## hexagonal-diamond Ge [P63/mmc], +0.5% uniaxial strain along [11-20]
GFN1-xTB (tight binding) results
remark: without LO-TO splitting
highest zone-center phonon: 231 cm-1
lab value: unstrained Ge (4-layer polytype, P63/mmc): highest zone-centre phonon = 299 cm⁻¹ (powder, Raman)

## wurtzite AlN [P6_3mc], (0001) biaxial strain, ε = +2.4%
PBE+D4 results
remark: without LO-TO splitting
highest zone-center phonon: 709 cm-1
lab value: AlN (F-43m): highest zone-centre phonon = 646 cm⁻¹ (film, infrared spectroscopic ellipsometry)

## 1T-HfSe2 [P-3m1], +1.5% shear strain between [11-20] and [0001]
PET-OMat-S+D3(BJ) (machine-learned potential) results
remark: without LO-TO splitting
highest zone-center phonon: 220 cm-1

## SrCl2 [Pnnm], constrained to the CaCl2 lattice
DFT (r2SCAN) results
remark: without LO-TO splitting
highest zone-center phonon: 264 cm-1

## Zr3Si3N8 [R3]
PET-MAD-S 1.6 (machine-learned potential) results
remark: without LO-TO splitting
highest zone-center phonon: 911 cm-1

## Ag3InO2 [R-3m]
SevenNet-0 (machine-learned potential) results
remark: without LO-TO splitting
highest zone-center phonon: 453 cm-1

## ordered Si0.5Sn0.5 [Imm2]
DFT-PBE results
remark: without LO-TO splitting
highest zone-center phonon: 378 cm-1

## RuAsP [Pmn2_1], uniaxial strain ε = -0.75% along [001]
DFT-PBE results
remark: without LO-TO splitting
highest zone-center phonon: 442 cm-1

## Cs2SnI6 [Fm-3m], -3% biaxial strain in the (001) plane
PET-MAD-S 1.6+D3(BJ) (machine-learned potential) results
remark: without LO-TO splitting
highest zone-center phonon: 170 cm-1

## cubic perovskite TiBaO3, (001) biaxial strain, ε = +2%
DFT-PBE results
remark: without LO-TO splitting
highest zone-center phonon: 449 cm-1
lab value: unstrained TiBaO3 (tetragonal perovskite, P4mm): highest zone-centre phonon = 520 cm⁻¹ (powder, 300 K, Raman spectroscopy)

## ZnNaAs [P4/nmm]
SevenNet-l3i5 (machine-learned potential) results
remark: without LO-TO splitting
highest zone-center phonon: 182 cm-1

## CoNi3 [Cmmm]
MACE-MPA-0 (machine-learned potential) results
remark: without LO-TO splitting
highest zone-center phonon: 283 cm-1